Crystal; Space group; Method; V/N [A^3/atom]; measured
CaIn5N2; P-3m1; r2SCAN+rVV10; 19.6; -
In2O3; Pbcn; DFT-r2SCAN; 12.3; In2O3 (R-3c): volume = 12.61 Å³/atom (diffraction)
WOBr2Cl2; C2/m; r2SCAN+D4; 24.9; -
BaN2; I4/mmm; r2SCAN+D3; 18.2; BaN2 (C2/c): volume = 18.37 Å³/atom (295 K, diffraction)
CdBiO2I; Cmc2_1; r2SCAN+rVV10; 22.4; -
AgNa2; I4/mcm; DFT-r2SCAN; 26.6; -
Zn(NH2)Cl; I212121; r2SCAN+rVV10; 12.9; -
In4Cd5Ag2Se12; P2_1; r2SCAN+rVV10; 28.2; -